First-principles data

compound & symmetry & system & functional & remark & result & experiment \\
\hline
ordered Mg$_{0.5}$Cd$_{0.5}$Te & #115 & -1.2% biaxial strain in the (001) plane & GGA-PBEsol & - & elastic strain energy 1.203 meV/atom; direction-averaged in-plane stress σ$_{ip}$ (positive for tension) -0.466 GPa & - \\
CsLaSeTe & #160 & - & WC & - & electron effective mass m* 0.59 m₀ & - \\
Al2S3 & Imm2 & - & GGA-PBEsol & - & volume per atom 21 Å3/atom & - \\
ordered In$_{0.2}$Ga$_{0.8}$P$_{0.4}$As$_{0.6}$ & #160 & at 1 GPa & GFN1-xTB (tight binding) & - & volume per atom 23 Å3/atom & - \\
Ba$_{2}$CN$_{2}$BrI & #8 & - & MACE-MPA-0+D3(BJ) (machine-learned potential) & - & frequency of the lowest Γ-point optical mode (negative values denote imaginary frequencies) 51.62 cm⁻¹ & - \\
In3BP4 & Amm2 & - & GFN1-xTB (tight binding) & without LO-TO splitting & highest-frequency Γ mode without LO–TO splitting 528 cm⁻¹ & - \\
c-Zr3N4 & I-43d & -2% biaxial strain in the (001) plane & HSE06 & - & calculated lowest direct bandgap 1.472 eV; elastic strain energy 13.02 meV/atom; direction-averaged in-plane stress σ$_{ip}$ (positive for tension) -10.24 GPa & unstrained Zr3N4 (cubic (c-Zr3N4), I-43d): band gap = 1.6 eV \\
3R-tungsten disulfide & #160 & - & rev-vdW-DF2 & without LO-TO splitting & highest-frequency Γ mode without LO–TO splitting 425 cm⁻¹ & WS2 (P63/mmc): highest zone-centre phonon = 438 cm⁻¹ (at 300 K, by infrared reflectance, on a pressed pellet) \\